Computed values

We ran PET-OMAD-S+D3(BJ) (machine-learned potential) on C7H9NO2Se (space group P1, triclinic) (uniaxially strained by +2.4% along [001]) and found that its volume is 9.6 Å³/atom.
We ran r2SCAN+rVV10 on Ti3Si5C8 (space group P3m1, trigonal) and found that its volume is 11.3 Å³/atom.
When Y4CoCuS2 (space group Amm2, orthorhombic) is calculated with SevenNet-0 (machine-learned potential), the volume is 21.2 Å³/atom.
When MnTeS2 (space group R-3m, rhombohedral) (+1% biaxial strain parallel to (0001)) is calculated with LDA, the volume is 18.8 Å³/atom.
We ran PET-MAD-S 1.6+D3(BJ) (machine-learned potential) on ordered Al0.25In0.75Br3 (space group C2, monoclinic) and found that its volume is 30.1 Å³/atom.
When MoCoNi2Si5 (space group Imm2) is calculated with r2SCAN, the volume is 13.3 Å³/atom.
We ran PET-OMat-S (machine-learned potential) on ScNbMnFe (space group P4_2/mmc, tetragonal) and found that its volume is 14.7 Å³/atom.
We ran PET-MAD-S 1.6 (machine-learned potential) on magnesium acetylide (MgC2) (space group P4_2/mnm, tetragonal) (+0.75% biaxial strain parallel to (110)) and found that its volume is 13.1 Å³/atom.
We ran PET-OMat-S+D3(BJ) (machine-learned potential) on Sc2BiSbSe6 (space group Cm, monoclinic) and found that its volume is 25.2 Å³/atom.
When Mg2TaO3 (space group C2/m, monoclinic) is calculated with MACE-MPA-0 (machine-learned potential), the volume is 10.3 Å³/atom.
When B20 manganese monosilicide (+1% biaxial strain parallel to (110)) is calculated with CHGNet 0.3.0 (machine-learned potential), the volume is 11.4 Å³/atom. In the lab, unstrained MnSi (P213) shows a volume of 11.84 Å³/atom (diffraction).
When Sn2TaTe6 (space group C2/m, monoclinic) is calculated with r2SCAN+rVV10, the volume is 31.4 Å³/atom.
When carbon dioxide (CO2) (space group P4_2/mnm, tetragonal) (P = 4 GPa) is calculated with SevenNet-l3i5+D3(BJ) (machine-learned potential), the volume is 11.6 Å³/atom. When CO2 (Pa-3) at ambient pressure is measured, the volume is 14.82 Å³/atom (150 K, diffraction).
We ran HSE06 on zinc-blende magnesium telluride (P = 1.5 GPa) and found that its volume is 32.4 Å³/atom. In the lab, MgTe (P63mc) at ambient pressure shows a volume of 33.00 Å³/atom (diffraction).
We ran PET-OMat-S (machine-learned potential) on Zr2CoNi3Ge3 (space group Amm2, orthorhombic) (+1% biaxial strain parallel to (001)) and found that its volume is 14.6 Å³/atom.
When PbH4 (space group C2/c) is calculated with HSE06+D3, the volume is 17.0 Å³/atom.
When SrPt2GaAl (space group I-4m2, tetragonal) is calculated with PBEsol, the volume is 19.6 Å³/atom.
When Hf3InC (space group Cmcm, orthorhombic) is calculated with PBEsol, the volume is 17.9 Å³/atom.
When Au2CoSn (space group F-43m, cubic) is calculated with r2SCAN, the volume is 17.6 Å³/atom.
We ran PET-OMat-S (machine-learned potential) on IrCo2RuSi4 (space group Pmmm, orthorhombic) and found that its volume is 12.1 Å³/atom.
We ran HSE06+D3(BJ) on C14H4Te12 (space group P-1, triclinic) (P = 3 GPa) and found that its volume is 17.2 Å³/atom.
When B2 TaRu is calculated with OFR2, the volume is 15.6 Å³/atom. Measurements on it find a volume of 16.19 Å³/atom (diffraction).
We ran PBEsol on La2OSeF2 (space group R-3m, rhombohedral) (P = 8 GPa) and found that its volume is 16.7 Å³/atom.
When C6FI2N3O6 (space group C2) (at 2 GPa) is calculated with PET-OMat-S+D3(BJ) (machine-learned potential), the volume is 13.8 Å³/atom.
When Ga5InP4Sb2 (space group Pmm2, orthorhombic) is calculated with PBEsol, the volume is 23.6 Å³/atom.
When C2H12Ga2N2 (space group P2_1/c, monoclinic) (P = 2 GPa) is calculated with r2SCAN+rVV10, the volume is 8.2 Å³/atom.
When Cr2CdC (space group Cm, monoclinic) (120° spiral magnetic order) is calculated with PBEsol, the volume is 11.9 Å³/atom.
When trimanganese silicide (Mn3Si) (space group Pm-3m, cubic) is calculated with PET-OMat-S (machine-learned potential), the volume is 11.7 Å³/atom. As measured, Mn3Si (Fm-3m) has a volume of 11.67 Å³/atom (diffraction).
When Ca2Fe2Pb2C (space group C2/m, monoclinic) (-4.5% biaxial strain parallel to (001)) is calculated with r2SCAN, the volume is 19.4 Å³/atom.
We ran r2SCAN on MnRuFeAl (space group F-43m, cubic) (remark: not the ground state; doubtful) and found that its volume is 13.2 Å³/atom.
We ran AM05 on HfNi4Au (space group F-43m, cubic) and found that its volume is 12.6 Å³/atom.
We ran MACE-MPA-0 (machine-learned potential) on Ta4MoRuC2N4 (space group Cm, monoclinic) (+1.5% biaxial strain parallel to (001)) (remark: doubtful: it relaxed to a cell whose proportions differ from the given one's by over 8%) and found that its volume is 11.4 Å³/atom.